Computed values

As measured, IrTi3 (A15, Pm-3n) has a Debye temperature of 238 K. DFT-r2SCAN predicts that IrTi3 (space group Fm-3m) (remark: not the ground state) has an energy relative to the Pm-3n structure of -8.20 meV/atom, a Poisson's ratio (Hill average) of 0.292, a longitudinal speed of sound in a polycrystal of 5.554 km/s, a transverse speed of sound in a polycrystal of 3.012 km/s and an elastic Debye temperature of 399.7 K.

PBEsol+DMFT gives Fe3PtNi2 (space group Pmma) a calculated band gap of 0.0 eV.

DD-RSH-CAM gives Sn2H2Cl4 (space group P21/c) a calculated band gap of 5.8 eV.

DFT-r2SCAN gives W2GePt3 (space group Cm) a volume of 15 Å³ per atom.

HSE06+D3 predicts that AlGa3Se2S2 (space group P3m1) (-1.2% strain applied along the [1-100] axis) has a calculated band gap of 2.1 eV.

DFT-PBEsol predicts that Fe5Al (space group C2/m) (spins ferromagnetic) has a formation energy of -0.1 eV per atom.

In experiments on USb2 (P4/nmm), the ordered moment is 1.9 μB (ZrSiS type, for U). DFT-HSE06 predicts that USb2 (space group P4/nmm) has a density of states within about 0.4 eV of the Fermi level of 0.314 states/eV per atom and a largest spin moment on one atom of 2.063 μB.

GW (G0W0 from LDA) gives AlInPAs (space group Pmm2) (-1.5% strain applied along the [001] axis) a calculated band gap of 1.6 eV.

WC gives Mn2ScB6 (space group Immm) (ferromagnetic) a magnetic moment of 0.1 μB per atom.

WC predicts that PbScBa6O2 (space group P4/mmm) (P4/mmm-type order, 33% pairs of dissimilar atoms) has a density of states within about 0.4 eV of the Fermi level of 1.057 states/eV per atom.

SevenNet-l3i5 (machine-learned potential) predicts that SnCdCu2SeS3 (space group P1) has a lowest optical phonon at the zone centre (negative if imaginary) of 55.36 cm⁻¹.

SevenNet-l3i5 (machine-learned potential) predicts that YMg4Na3 (space group P4/mmm) has a lowest optical phonon at the zone centre (negative if imaginary) of 34.66 cm⁻¹.

DFT-r2SCAN predicts that Ga4BAs2Sb3 (space group Imm2) has a density of 5.572 g/cm³, a mean distance to the nearest neighbour of 2.383 Å, a lattice constant a of 4.078 Å, a lattice constant b of 20.37 Å, a lattice constant c of 5.774 Å and a mean distance from the B site to its 4 nearest neighbours of 2.257 Å.

DFT-PBEsol gives BiIn4S3 (space group I4/mmm) (pressurized to 6 GPa) a volume of 22 Å³ per atom.

HLE17 gives CuSr2Sb2O8 (space group C2/m) (keeping the Sr2CuP2O8 lattice) a magnetic moment of 0.1 μB per atom.

SevenNet-l3i5 (machine-learned potential) predicts that HfTaCSi (space group R3m) has a lowest optical phonon at the zone centre (negative if imaginary) of 100.2 cm⁻¹.

DFT-r2SCAN predicts that LaBaPSe (space group R3m) has a hole mass (harmonic mean over directions) of 0.624 m_e.

DFT-PBEsol gives AuYO2 (space group P63/mmc) (biaxial ε∥ = +1%, (0001) plane) an energy relative to the unstrained cell of 1.532 meV/atom and a mean in-plane stress, positive in tension of 1.700 GPa.

DFT-PBEsol gives Pd6Co2FeMn (space group P21/m) (keeping the MnFeCo2Ni6 lattice) a magnetic moment of 1.0 μB per atom.

Measurements on AgF2 (Pbca) find a volume of 13.59 Å³/atom (diffraction). DFT (LDA) predicts that AgF2 (space group Cmce) has a volume of 13 Å³ per atom.

DFT-HSE06 predicts that TiCdBaSe4 (space group P21/m) (biaxial ε∥ = -1%, (100) plane) has a calculated band gap of 2.3 eV.

WC predicts that BiNiPbF (space group P4/nmm) (+1.5% strain applied along the [001] axis) (remark: doubtful: the k-mesh, or the interpolation on it, may be too coarse) has a density of states within about 0.2 eV of the Fermi level of 0.612 states/eV per atom.

PBEsol+DMFT predicts that Nb6C (space group P-31m) (on the lattice of Zr6C) has a largest lasting moment of a d shell in the paramagnet of 0.158 μB, a largest instantaneous moment of a d shell of 1.771 μB and a mass enhancement of the quasiparticles of 1.161.

DFT-r2SCAN predicts that Hf4ZrSnN8 (space group Amm2) (+1.2% uniaxial strain along [010]) has a volume of 12 Å³ per atom.

DFT (LDA) gives Pd2Ge (space group P-62m) (on the lattice of Ni2Ge) a density of states within about 0.2 eV of the Fermi level of 0.194 states/eV per atom.

DFT-PBEsol gives CoNi6Ga (space group P4/mmm) a density of states within about 0.2 eV of the Fermi level of 1.181 states/eV per atom, a spin polarisation near the Fermi level of -60.85 % and a largest spin moment on one atom of 1.735 μB.

rVV10 gives C10H10O4Te2 (space group P-1) a hole mass (harmonic mean over directions) of 1.140 m_e.

MACE-MPA-0 (machine-learned potential) predicts that ZrCu2Si (space group P63/mmc) has a bulk modulus of 157 GPa.

MN12-SX predicts that Hg3PbTe4 (space group P-43m) has a calculated smallest direct gap of 1.029 eV.

rev-vdW-DF2 gives V2SnS6 (space group C2/m) (ferromagnetic) a volume of 19 Å³ per atom.

DFT-PBEsol gives CoPt7Ge4 (space group Pm) (+1% biaxial strain in the (001) plane) a volume of 15 Å³ per atom.

DFT-PBEsol predicts that Fe3AlN4 (space group R3m) (remark: doubtful) has a magnetic moment of 0.0 μB per atom.